monoclinic HfSnSi₂O₈ (Cm, No. 8) by LDA (remark: doubtful: it includes the strain energy of another functional's geometry) → formation energy -2.90 eV per atom
orthorhombic NiAl₂ (Immm, No. 71), (001) surface, 8.0 Å film by r2SCAN → work function 4.16 eV
cubic NbMn₂Al (Fm3̄m, No. 225) by PET-OMat-S (machine-learned potential) → volume 13.6 Å³ per atom
Nb₃WTe₆S₂, 2D sheet by PBEsol → work function 5.04 eV
rhombohedral ordered GaTe₀.₅Se₀.₅ (R3m, No. 160), 2D sheet, 3 layers by PBE+D3(BJ) → cleavage energy 0.34 J/m²
MnP-type NiGe, (100) surface, 7.9 Å film by PBEsol → mean distance to the nearest neighbour 2.349 Å, distance between the film's outermost nuclei 7.154 Å, shortest distance between two atoms 2.314 Å
tetragonal RhO₂ (P4₂/mnm, No. 136), (100) surface, 6.7 Å film by PBEsol → density of states within about 0.2 eV of the Fermi level 0.928 states/eV per atom
monoclinic Al₃P₂As (Cm, No. 8) by PET-MAD-S 1.6+D3(BJ) (machine-learned potential) → transverse speed of sound in a polycrystal 3.995 km/s, elastic Debye temperature 478.8 K
orthorhombic IrPtSi₂ (Pmn2₁, No. 31) by r2SCAN → lattice constant a 3.546 Å, lattice constant b 5.446 Å, lattice constant c 6.048 Å
α-Li₂O, (111) surface, 7.9 Å film by MACE-MPA-0 (machine-learned potential) → surface energy 0.44 J/m²
ZrNbC2 (R-3m) by optB88-vdW → density of states within about 0.2 eV of the Fermi level 0.324 states/eV per atom, mean Fermi velocity 6.138 10⁵ m/s
Si3GeO8 (C2), neutral Ge-on-Si antisite (site 2 of 2), 24-atom cell by HSE06@PBE → theoretical widest gap near the Fermi level 6.159 eV, theoretical gap between filled and empty levels 6.159 eV
cubic Cu₂O (Pn3̄m, No. 224), (111) surface, 9.8 Å film by LAK (remark: doubtful: it includes the strain energy of another functional's geometry) → surface energy 0.81 J/m²
Sn4As3 (R-3m), Si substituting for As (site 1 of 2), 1 in 12 by optB88-vdW (remark: doubtful) → density of states within about 0.4 eV of the Fermi level 0.351 states/eV per atom
matlockite (PbFCl) (P4/nmm, No. 129), In_Pb, under -1.5% of biaxial strain in the (001) plane, 25% In by mBJ (remark: doubtful) → theoretical widest gap near the Fermi level 1.054 eV; vs experiment: undoped PbFCl (P4/nmm): band gap = 5.2 eV (single crystal, reflection spectroscopy)
orthorhombic MgSe₂O₅ (Pbcn, No. 60), neutral Va_Mg, 32-atom cell by PBE0 → theoretical widest gap near the Fermi level 3.793 eV, theoretical gap between filled and empty levels 3.793 eV
orthorhombic Rb₂MnS₂ (Ibam, No. 72), Cu_Mn, 1 in 6 by r2SCAN (remark: not the ground state) → net spin moment of the cell 24 μB, largest spin moment on one atom 4.210 μB
monoclinic KFeSe₂ (C2/c, No. 15), (001) surface, 10.4 Å film by PBE (remark: not the ground state; doubtful) → density of states within about 0.2 eV of the Fermi level 0.552 states/eV per atom
monoclinic LaLuSc₂Al₄O₁₂ (C2/m, No. 12) by r2SCAN (remark: doubtful: it includes the strain energy of another functional's geometry) → formation energy -3.46 eV per atom
B₂CTe, 2D sheet by r2SCAN → density of states within about 0.4 eV of the Fermi level 0.222 states/eV per atom
Na2BrCl (P4/mmm) by PET-OMat-S (machine-learned potential) → shear modulus (Hill average) 12.81 GPa, Young's modulus (Hill average) 31.99 GPa, energy of mixing from NaCl and NaBr in the Fm-3m structure 11.08 meV/atom, Poisson's ratio (Hill average) 0.249, longitudinal speed of sound in a polycrystal 3.810 km/s, transverse speed of sound in a polycrystal 2.203 km/s
WC-type NbN, neutral Nᵢ, 54-atom cell by r2SCAN → density of states within about 0.4 eV of the Fermi level 0.124 states/eV per atom
tetragonal ordered InSe₀.₅S₀.₅ (P4/mmm, No. 123) by AM05 → density of states within about 0.4 eV of the Fermi level 0.450 states/eV per atom
chalcopyrite CdGeAs₂, (110) surface, 12.6 Å film by HSEsol → theoretical smallest direct gap 1.297 eV; vs experiment: bulk CdGeAs2 (I-42d): band gap = 0.57 eV
tetragonal ordered Mg₀.₂₅Cd₀.₂₅Zn₀.₅O (I4̄2m, No. 121) by SevenNet-0 (machine-learned potential) → volume 13.4 Å³ per atom
rhombohedral ordered InGa₀.₅Al₀.₅O₃ (R3, No. 146), neutral In_Al, 40-atom cell by PBEsol → mean outward shift of the defect site's first shell of neighbours 0.162 Å, largest shift of a host atom 0.217 Å
monoclinic ordered Sn₀.₅Ge₀.₅Te (Cm, No. 8), (010) surface, 8.6 Å film by LDA → electron affinity 4.28 eV
monoclinic PtPdCo₂Si₄ (Pm, No. 6) by PBE → volume 13.4 Å³ per atom
Pt2NiCd (C2/m) by PBE → formation energy -0.08 eV per atom
monoclinic HfVMo₂ (P2/m, No. 10), Ta_V, 12.5% Ta by RPBE → density of states within about 0.4 eV of the Fermi level 1.015 states/eV per atom
GeSi9C4 (Cm) by GFN1-xTB (tight binding) → density of states within about 0.4 eV of the Fermi level 0.117 states/eV per atom
orthorhombic MgSiN₂ (Pna2₁, No. 33), (010) surface, 13.0 Å film by PET-OMAD-S (machine-learned potential) → surface energy 2.08 J/m²